KMnS2 (001) surface in C2/c, 9.7 Å film by RPBE+U (remark: doubtful) → vacuum work function 4.67 eV
cadmium(II) oxide (CdO) in Fm-3m by PBE+D4 → volume 13.3 Å3/atom; vs expt.: volume = 12.94 Å³/atom (diffraction)